Simulation summary

formula  symmetry  system  theory  remark  result  observed
CdTe2Zn  #156  -  DFT-PBE  -  volume 32.9 Å³/atom  -
CdGeO2  P4/nmm  on the lattice of CdSnO2  DFT (LDA)  doubtful  hole mass (harmonic mean over directions) 1.148 m_e  -
Nb3Si  I-4  -  DFT-PBE  -  lattice constant a 10.31 Å; lattice constant c 5.150 Å; density 7.451 g/cm³; mean distance to the nearest neighbour 2.604 Å; shortest distance from Si to its first shell of neighbours 2.598 Å; longest distance from Si to its first shell of neighbours 2.908 Å  Nb3Si (Ni3P type): density = 7.3 g/cm³
wurtzite CdTe  P63mc  +0.75% shear strain between [0001] and [1-100]  DFT-PBE  -  mean distance to the nearest neighbour 2.854 Å; shortest distance from Te to its first shell of neighbours 2.854 Å; longest distance from Te to its first shell of neighbours 2.861 Å  -
Ag2CdTl  #25  -  SevenNet-l3i5 (machine-learned potential)  -  energy of formation 0.05 eV/atom  -
B2 MgPd  -  -  DFT-PBEsol  -  energy of formation -0.70 eV/atom  -
CoF6InK2  #225  -  PET-OMat-S (machine-learned potential)  -  volume 16.3 Å³/atom  -
AlInNSb  #8  -2% biaxial strain in the (010) plane  DFT-PBEsol  -  volume 19.0 Å³/atom  -
Hf2GeSiO8  I-4  -  DFT-PBEsol  -  volume 9.9 Å³/atom  -
LiNiO6Cl  P312  -  DFT-PBE  -  density 3.648 g/cm³; mean distance to the nearest neighbour 1.768 Å; lattice constant a 4.683 Å; lattice constant c 4.724 Å; mean distance from the Cl site to its 6 nearest neighbours 1.688 Å  -
Br6GeK2  #128  -  PET-MAD-S 1.6 (machine-learned potential)  -  volume 30.9 Å³/atom  -
stannous oxide  #186  -  rVV10  -  energy of formation -1.06 eV/atom  SnO (P4/nmm): formation enthalpy = -67.7 kcal/mol (291 K)
Mo2S3Se5W2  #8  -  r2SCAN+D3(BJ)  -  hole mass (harmonic mean over directions) 0.819 m_e  -
Sn5Te4  I4/mmm  -  DFT-PBEsol  -  volume 31.4 Å³/atom  -
BaClNSr  #160  -  DFT-PBEsol  -  volume 24.7 Å³/atom  -
lanthanum oxyiodide  #129  -  DFT-PBE  -  computed band gap 3.25 eV  optical gap = 4.82 eV (powder, diffuse reflectance edge)
PbSiO4  Cmmm  -  DFT-HSE06  -  computed band gap 1.83 eV  -
S3SeSn2  #8  -0.75% biaxial strain in the (100) plane  PBE+D3  -  volume 24.0 Å³/atom  -
Al5InSb6  #157  -1.2% biaxial strain in the (10-10) plane  GLLB-SC  -  mean electron mass 0.16 m_e  -
scandium niobate  #115  -  LAK  -  hole mass (harmonic mean over directions) 1.401 m_e  -
CoCu  P3m1  -0.5% biaxial strain in the (0001) plane  AM05  -  density of states within about 0.2 eV of the Fermi level 0.828 states/eV per atom; spin polarisation near the Fermi level -58.57 %; largest spin moment on one atom 1.643 μB  -
Mg3Se2Te  #164  -  PET-OMat-S (machine-learned potential)  -  elastic constant C44 36.36 GPa  -
Ga5In3N8  #6  +0.5% biaxial strain in the (001) plane  DFT-PBEsol  -  lattice constant a 5.405 Å; lattice constant b 6.646 Å; lattice constant c 5.731 Å; density 6.494 g/cm³; mean distance to the nearest neighbour 1.984 Å; shortest distance from In to its first shell of neighbours 2.112 Å  -
bismuth(III) telluride  -  sheet, +1% biaxial strain in its plane  DFT-PBEsol  -  mean distance to the nearest neighbour 3.089 Å; height between the outermost atoms 7.426 Å; shortest distance from Te to its first shell of neighbours 3.052 Å; longest distance from Te to its first shell of neighbours 3.237 Å  -